First-principles data

Co3S2Sn2 (R-3m, No. 166), under biaxial strain of -1.5% in the (10-10) plane; PBEsol; volume per atom: 14.7 A^3/atom; vs observed: unstrained Co3S2Sn2 (R-3m): volume 15.54 Å³/atom (diffraction)